CsOs2O6 (Fd-3m)
functional: vdW-DF-cx
compressional wave velocity v$_{p}$: 5.79 km/s
shear-wave speed: 3.37 km/s
Θ$_{D}$: 455 K
measured: Debye temperature = 232 K (β-pyrochlore)

half-Heusler TiNiSn
functional: optB88-vdW
compressional wave velocity v$_{p}$: 5.49 km/s
shear-wave speed: 3.06 km/s
Θ$_{D}$: 392 K
measured: Debye temperature = 417 K (calorimetric, low-temperature specific heat)

theta-Fe$_{4}$Al$_{13}$ (#12)
functional: vdW-DF-cx
compressional wave velocity v$_{p}$: 7.66 km/s
shear-wave speed: 4.46 km/s
Θ$_{D}$: 608 K

AlB2-type CrB$_{2}$
functional: GGA-PBEsol
compressional wave velocity v$_{p}$: 9.93 km/s
shear-wave speed: 6.01 km/s
Θ$_{D}$: 1005 K
measured: Debye temperature = 690 K (calorimetric, low temperature, acoustic modes only convention, low-temperature heat capacity)